formula  space group  functional  remark  bulk modulus [GPa]  lab value
cubic K3Bi  Fm-3m  PET-OMat-S (machine-learned potential)  -  12  -
Hf<sub>2</sub>Ti<sub>4</sub>C<sub>5</sub>  R-3m, rhombohedral  PET-OMat-S (machine-learned potential)  -  196  -
CsCl-type AlNi  -  PET-OMat-S (machine-learned potential)  -  158  bulk modulus 158 GPa
GaInS<sub>2</sub>  R3m, rhombohedral  PET-OMat-S+D3(BJ) (machine-learned potential)  -  33  -
Ag₂BeSiO₄  Pc  MACE-MPA-0 (machine-learned potential)  -  115  -
Al<sub>2</sub>In<sub>2</sub>As<sub>3</sub>Sb  Pm, monoclinic  PBEsol  -  59  -
wurtzite InP  P63mc  r2SCAN  -  68  InP (F-43m): bulk modulus 71 GPa (from measured elastic constants)
Ni<sub>2</sub>RuTiSi<sub>8</sub>  Cmmm, orthorhombic  PET-OMat-S (machine-learned potential)  -  141  -
AlFeCe<sub>2</sub>O<sub>6</sub>  P4/mmm, tetragonal  PET-OMat-S (machine-learned potential)  -  110  -
Mg4H7F  Amm2  PBEsol  -  56  -
ZrO<sub>2</sub>  P4<sub>2</sub>/nmc, tetragonal  rigid-ion Morse (force field)  doubtful  303  ZrO2 (ZrO2 type, 7-coordinated, P21/c): bulk modulus 210 GPa
Ga4Al2N5Sb  Pm  PBEsol  -  121  -
Ni<sub>2</sub>PdAu  I-4m2, tetragonal  EAM (force field)  -  143  -
Al<sub>2</sub>GaF<sub>9</sub>  P4/mmm, tetragonal  PBEsol  -  133  -
Ti3VO6  Pm  PET-OMat-S (machine-learned potential)  doubtful: it relaxed to a cell whose proportions differ from the given one's by over 8%  105  -
Zn<sub>2</sub>MgSeTe<sub>2</sub>  P3m1, trigonal  PET-MAD-S 1.6 (machine-learned potential)  -  44  -
ZnCd<sub>2</sub>CaO<sub>4</sub>  P3m1, trigonal  MACE-MPA-0 (machine-learned potential)  -  89  -
TiHfSr<sub>2</sub>O<sub>6</sub>  Amm2, orthorhombic  PBEsol  -  152  -
Sc2O2Se  I4/mmm  LDA  -  116  -
Zr<sub>2</sub>Si<sub>3</sub>C<sub>5</sub>  P3m1, trigonal  PET-OMat-S (machine-learned potential)  -  163  -
Co<sub>3</sub>RuNb<sub>2</sub>  P6<sub>3</sub>/mmc, hexagonal  PET-OMat-S (machine-learned potential)  -  219  -
In<sub>3</sub>PAs<sub>2</sub>  Imm2, orthorhombic  SevenNet-0 (machine-learned potential)  -  46  -
V<sub>4</sub>BaCs<sub>2</sub>O<sub>12</sub>  P4/mmm, tetragonal  SevenNet-0 (machine-learned potential)  -  38  -
Ti<sub>2</sub>LaPbO<sub>6</sub>  R32, rhombohedral  PET-OMat-S (machine-learned potential)  -  174  -
In<sub>4</sub>P<sub>2</sub>AsSb  Cm, monoclinic  PET-MAD-S 1.6 (machine-learned potential)  -  56  -
Pt<sub>8</sub>GeSi<sub>3</sub>  Pm, monoclinic  PET-OMat-S (machine-learned potential)  -  172  -
Al<sub>2</sub>SeS  P-6m2, hexagonal  PBE+D3(BJ)  -  32  -
MoTaC<sub>2</sub>  P4/mmm, tetragonal  r2SCAN  -  341  -
MoHfN<sub>2</sub>  P-6m2, hexagonal  PET-OMat-S (machine-learned potential)  -  250  -
half-Heusler BiNiSc  F-43m, cubic  r2SCAN  -  100  -
Al<sub>2</sub>GaInSb<sub>4</sub>  P-4m2, tetragonal  PBE  -  45  -
zinc-blende CdS  F-43m  LDA  -  68  CdS (P63mc): bulk modulus 62 GPa